DFT results

Li2AgPO4 in Pmn21 by HSE → computed band gap 4.02 eV
BaSnGeAs2 in P42mc by HSE → computed band gap 0.88 eV
GeS in Cmcm, #63, start: HSE06 by GW (G0W0 from HSE06) → computed band gap 1.01 eV; vs measured: GeS (orthorhombic): band gap 1.6 eV (indirect)
Cu<sub>2</sub>ZnO<sub>2</sub> in I4/mmm, #139 by r²SCAN → computed band gap 1.16 eV
Ga<sub>2</sub>Ge<sub>2</sub>SeS in P3m1, #156 by r²SCAN+D4 → computed band gap 0.55 eV
DyBiO<sub>2</sub>Cl<sub>2</sub> in P4mm, #99 by HSE (remark: 4f levels left out) → computed band gap 3.85 eV
Li<sub>2</sub>SiO<sub>3</sub> in C2/m, #12 by HSE → computed band gap 8.91 eV
orthorhombic Li<sub>2</sub>RbI<sub>2</sub>Br in Pnma by HSE → computed band gap 4.97 eV
NaCuMgSiS<sub>4</sub> in Pc, #7 by DD-RSH-CAM with spin-orbit coupling → computed band gap 4.80 eV
ordered Cd<sub>0.5</sub>Zn<sub>0.5</sub>Se in P-4m2, #115 by r²SCAN → computed band gap 1.30 eV; vs measured: Cd0.5Zn0.5Se (alloy, F-43m): band gap 2.1 eV (experimental value quoted from Adachi's 2009 compilation)
Zn2GeSiSb4 in I-4 by HSE → computed band gap 0.73 eV
CaCu<sub>3</sub>O<sub>4</sub> in Pm-3n, #223 by r²SCANh → computed band gap 1.63 eV
MoOF<sub>3</sub> in Cm, #8 by r²SCAN+U+rVV10 → computed band gap 1.41 eV
CsLu(SeO<sub>3</sub>)Br<sub>2</sub> in P2<sub>1</sub>/c, #14 by HSE → computed band gap 5.60 eV
BaMgTaN3 in Cmcm by DD-r²SCANH with spin-orbit coupling → computed band gap 2.98 eV
WC-type NbN in P-6m2 by r²SCAN → computed band gap 0.00 eV; vs measured: NbN (phase not stated): band gap 0 eV (a metal, no gap)
wurtzite GaSb in P6<sub>3</sub>mc, #186 by HSE → computed band gap 0.70 eV; vs measured: GaSb (P63mc): band gap 0.84 eV (nanostructure, monochromated valence EELS onset)
Ru<sub>2</sub>TiGe in P4/mmm, #123 by HSE → computed band gap 0.00 eV
Be2Nb2O7 in C2/c by HSE → computed band gap 4.31 eV
CsGa<sub>3</sub>S<sub>5</sub> in P2<sub>1</sub>/c, #14 by HSE → computed band gap 4.01 eV
GaAlO<sub>3</sub> in R3c, #161 by G0W0 with spin-orbit coupling → computed band gap 6.89 eV; vs measured: GaAlO3 (alloy, R-3c): band gap 6.45 eV (film, XPS energy-loss onset)
Li<sub>2</sub>Sc<sub>3</sub>Mg<sub>2</sub>Ni<sub>4</sub>Zn<sub>3</sub>Sb<sub>7</sub> in I-4m2, #119 by HSE → computed band gap 0.00 eV
TlBa<sub>2</sub>NbO<sub>6</sub> in R-3, #148 by HSE → computed band gap 3.71 eV
ScCuSi<sub>2</sub>As<sub>4</sub> in I-4, #82 by DD-r²SCANH with spin-orbit coupling → computed band gap 1.40 eV
TlCuHfS<sub>3</sub> in Pnma, #62 by r²SCAN → computed band gap 0.90 eV
Ag<sub>2</sub>MgTe<sub>2</sub> in Fdd2, #43 by DD-r²SCANH with spin-orbit coupling → computed band gap 1.61 eV
NaBa<sub>2</sub>Cu<sub>3</sub>S<sub>5</sub> in C2/m, #12 by HSE → computed band gap 1.56 eV
W3B4 in Cmmm by GGA-PBEsol → computed band gap 0.00 eV
K<sub>5</sub>CuO<sub>2</sub>(O<sub>2</sub>) in Cc, #9 by r²SCAN+U → computed band gap 1.68 eV
stannite Ag<sub>2</sub>ZnSnS<sub>4</sub> by HSE → computed band gap 1.40 eV
LiTc<sub>6</sub>Ir in P-6m2, #187 by r²SCAN → computed band gap 0.00 eV
YMg4Al7C8 in P3m1 by HSE → computed band gap 2.06 eV